First-principles data

| compound | symmetry | system | theory | remark | result | experiment |
|---|---|---|---|---|---|---|
| orthorhombic FeNiB<sub>2</sub> | Pmn2<sub>1</sub>, orthorhombic | (0 1 0)-oriented surface, 10.2 Å film | BLYP | - | theoretical band gap 0.00 eV | - |
| orthorhombic PtPdSi<sub>2</sub> | Pmc2<sub>1</sub>, orthorhombic | (0 1 0)-oriented surface, 18.2 Å film | revPBE | - | density of states within about 0.2 eV of the Fermi level 0.413 states/eV per atom | - |
| rhombohedral MgZnScAl<sub>3</sub>O<sub>8</sub> | R3m, rhombohedral | - | PBEsol | - | formation energy -2.95 eV/atom | - |
| hexagonal ThCoSn | P-62m, hexagonal | substitutional Ga on the Sn site (GaSn), 1 in 9 | PBEsol | - | density of states within about 0.4 eV of the Fermi level 0.517 states/eV per atom | - |
| rhombohedral CdCl<sub>2</sub> | R-3m, rhombohedral | sheet, 1 layer | r2SCAN+D4 | - | ionization energy 8.37 eV | - |
| MoSeTe | - | sheet | LDA | doubtful | ionization energy 5.20 eV | - |
| hexagonal ordered In<sub>0.5</sub>Ga<sub>0.5</sub>Se | P6<sub>3</sub>mc, hexagonal | - | r2SCAN+rVV10 | - | mean electron effective mass 0.11 m_e | - |
| rhombohedral MnBi<sub>2</sub>Se<sub>2</sub>Te<sub>2</sub> | R-3m, rhombohedral | neutral Mn on the Te site (MnTe), 28-atom cell | PBE+D3(BJ) | - | theoretical widest gap near the Fermi level 0.285 eV; theoretical gap between filled and empty levels 0.285 eV | - |
| monoclinic InGaZnO<sub>4</sub> | Cm, monoclinic | - | LDA | - | mean electron effective mass 0.20 m_e | InGaZnO4 (amorphous): electron mass = 0.34 m_e |
| NiIrSi2 | Pmn21 | (100) surface, 5.2 Å film | PBEsol | - | density of states within about 0.2 eV of the Fermi level 0.437 states/eV per atom | - |
| arsenolamprite (As) | - | sheet, 1 layer | PBE+D3(BJ) | - | cleavage energy 0.63 J/m2 | - |
| La2CoIn8 | P4/mmm | - | LDA | - | density of states within about 0.4 eV of the Fermi level 0.461 states/eV per atom | - |
| monoclinic ordered Ge<sub>0.4</sub>Si<sub>0.6</sub> | C2/m, monoclinic | (0 0 1)-oriented surface, 16.0 Å film, hydrogen-capped | PBEsol | - | distance between the film's outermost nuclei other than H 15.18 Å; shortest distance between two atoms other than H 2.334 Å | - |
| rocksalt YBi | Fm-3m, cubic | (0 0 1)-oriented surface, 15.6 Å film | WC | - | theoretical band gap 0.00 eV | bulk YBi (Fm-3m): band gap = 0 eV (metallic, no gap) |
| altaite (PbTe) | - | (0 0 1)-oriented surface, 9.7 Å film | SCAN | - | theoretical smallest direct gap 0.851 eV | bulk PbTe (rocksalt, Fm-3m): smallest direct gap = 0.32 eV (300 K) |
| InLiO | P4/mmm | (110) surface, 10.4 Å film | LDA | - | density of states within about 0.2 eV of the Fermi level 0.176 states/eV per atom | - |